First-principles data

1. CeCoNiAs2 (P4/nmm): r2SCAN lattice parameter a 4.171 Å, c 9.169 Å, ρ 8.485 g/cm3, average nearest-neighbor distance ⟨dNN⟩ 2.498 Å, shortest Ce–X distance (X in the first shell) 3.089 Å, distance from Ce to its farthest first-shell neighbor 3.503 Å
2. ruthenium monoboride (RuB) (Immm): PET-MAD-S 1.6 (machine-learned potential) arithmetic mean of the Voigt and Reuss shear moduli 183.2 GPa, VRH-averaged elastic modulus E 461.3 GPa, Hill-averaged Poisson ratio 0.259, longitudinal sound speed in the polycrystalline material 7.861 km s⁻¹, aggregate shear-wave velocity VS 4.481 km s⁻¹, elastic Debye temperature θD 684.1 K
3. NbCo2 (P63/mmc): PET-OMat-S (machine-learned potential) V/N 12.7 Å3/atom; vs measured: NbCo2 (Fd-3m): volume 12.95 Å³/atom (diffraction)
4. CrB-type zirconium monosilicide, -1% uniaxial strain parallel to [001]: HISS calculated band gap 0.00 eV; vs measured: unstrained ZrSi (B27, Pnma): band gap 0 eV (metallic, no gap)
5. C10H18Br2N4Te2Sn (P-1): LDA (remark: doubtful: it includes the strain energy of another functional's geometry) ΔEf -0.26 eV/atom
6. ordered Zr0.75Ti0.25Bi (P3m1): vdW-DF3-opt1 electronic DOS in a window of about ±0.2 eV centered on the Fermi energy 0.579 states/eV per atom
7. Li2CdSTe (P3m1): PBEsol calculated smallest direct gap 1.526 eV
8. Mg6WO8 (Fm-3m): PBEsol bulk modulus B0 137 GPa
9. Na3VSSe3 (R3m): PBEsol static k value 3.5
10. Sr3LiPd3 (Cmcm), applied [010]–[100] shear of +3.6%: SevenNet-l3i5 (machine-learned potential) strain energy Es 1.811 meV per atom, τ 0.619 GPa
11. SrZnSn2 (Cmcm): PET-MAD-S 1.6 (machine-learned potential) lowest q = 0 optical phonon frequency ν_opt (minus sign if imaginary) -32.69 cm⁻¹
12. Ba6SnO8 (Fm-3m), +1.5% biaxial strain in the (001) plane: HSE06 calculated smallest direct gap 2.823 eV, mean in-plane stress σ∥ (positive = tensile) 2.000 GPa
13. ZrCrPt6 (P4/mmm), on the lattice of VCrPt6: r2SCAN magnetic moment per atom 0.41 μB per atom
14. ZrPt5Ag2 (I4/mmm): LDA (VWN) electronic DOS in a window of about ±0.2 eV centered on the Fermi energy 0.641 states/eV per atom
15. chalcopyrite silver gallium selenide: PET-OMAD-S (machine-learned potential) V/N 24.3 Å3/atom; vs measured: volume 24.26 Å³/atom (diffraction)
16. ordered Cd0.75Hg0.25Te (Fmm2): mTASK calculated band gap 1.34 eV; vs measured: Cd0.75Hg0.25Te (alloy, F-43m): optical gap 1.03 eV (film, electrodeposited, annealed at 300 C, optical absorption)
17. RuCo4NiAl2 (R-3m): BEEF-vdW magnetic moment per atom 0.89 μB per atom
18. TaNb2CrN4 (R3m): BEEF-vdW electronic DOS in a window of about ±0.2 eV centered on the Fermi energy 0.475 states/eV per atom, spin polarization near the Fermi level 6.18 %, largest local spin magnetic moment μ_spin 2.386 μB
19. carbon disulfide (CS2) (P42/mnm), at 0.5 GPa: LDA (remark: without LO-TO splitting) ω_max(Γ) 1540 cm⁻¹; vs measured: CS2 (Cmce) at ambient pressure: highest zone-centre phonon 1530 cm⁻¹ (ATR infrared)
20. Ir7Ag (Fmm2): PET-OMat-S (machine-learned potential) lowest q = 0 optical phonon frequency ν_opt (minus sign if imaginary) 82.15 cm⁻¹
21. BaSiSb2O8 (C2/m): HSE06 ΔEf -1.91 eV/atom
22. Ni3CoInBi (P-6m2): HISS+SOC electronic DOS in a window of about ±0.2 eV centered on the Fermi energy 0.481 states/eV per atom
23. Hg5ZnS4TeSe (Pm), at 2 GPa: r2SCAN V/N 26.1 Å3/atom
24. Cs4CrSnBr12 (R-3m): PBEsol+DMFT maximum long-time d-shell magnetic moment in the paramagnetic phase 2.353 μB, maximum instantaneous local moment of a d shell 2.721 μB
25. CoNi2Ag3Pt6 (Pm): PBEsol ΔEf 0.06 eV/atom
26. Ba2SrCdTe4 (P2/m): LDA calculated band gap 0.65 eV
27. Ba4Bi2Se (I4/mmm): PBEsol ΔEf -1.12 eV/atom
28. K2TeCl4Br2 (I4/mmm): HSE06 calculated smallest direct gap 3.271 eV, hole conductivity effective mass (directional harmonic mean) 1.315 m₀
29. Hf5N4 (I4/m), -3.6% biaxial strain in the (110) plane: LDA (VWN) (remark: doubtful: the k-mesh, or the interpolation on it, may be too coarse) electronic DOS in a window of about ±0.2 eV centered on the Fermi energy 0.423 states/eV per atom
30. Ru2AgCu3 (Amm2), +3% uniaxial strain along [001], other dimensions held: rMS-RPBEl calculated band gap 0.00 eV
31. In2CS (P-4m2): AFQMC cohesive energy (E_coh) 3.873 eV/atom
32. ordered Ba2Sn0.5Ge0.5Bi2 (Cm), biaxial ε∥ = -1.2%, (010) plane: PET-OMat-S (machine-learned potential) strain energy Es 1.577 meV per atom, mean in-plane stress σ∥ (positive = tensile) -0.544 GPa